Simulation summary

In the lab, Rh (Fm-3m) shows a volume of 13.75 Å³/atom (diffraction). hcp Rh (space group P63/mmc) was studied in hybrid DFT (HSE06), where its mean atomic volume equals 13.5 Å^3/atom.
Within DFT (r2SCAN), trigonal AlGa₅N₃As₃ (space group P3m1, No. 156) is found to have a lattice parameter a of 3.569 Å, a c of 17.98 Å, a theoretical density of 5.378 g/cc, an average nearest-neighbor distance of 2.093 Å, a smallest first-neighbour distance of nitrogen of 1.957 Å and a d_max from N to its first coordination shell of 2.125 Å.
Within PBEsol+DMFT, HfFeNi6 (space group P4/mmm) is found to have a calculated band gap of 0.00 eV.
Within DFT (r2SCAN), Cu3AsSe4 (space group I-42m) is found to have a N(E) within ~0.2 eV of EF of 0.256 states/eV per atom.
orthorhombic In₃AgAu₃Sb₂ (space group C222, No. 21) was studied in hybrid DFT (HSE06) (remark: doubtful: it includes the strain energy of another functional's geometry), where its formation energy per atom equals -0.11 eV/atom.
monoclinic Sn₂Ba₄As₅ (space group P2/m, No. 10) was studied in DFT (PBEsol), where its mean atomic volume equals 30.0 Å^3/atom.
Within PET-OMat-S (machine-learned potential), tetragonal NpP₂ (space group P4/nmm, No. 129) is found to have a frequency of the lowest Γ-point optical mode (negative values denote imaginary frequencies) of 63.11 cm^-1.
trigonal ordered PtS₁.₅Te₀.₅ (space group P3m1, No. 156) was studied in rVV10, where its frequency of the lowest Γ-point optical mode (negative values denote imaginary frequencies) equals 34.77 cm^-1.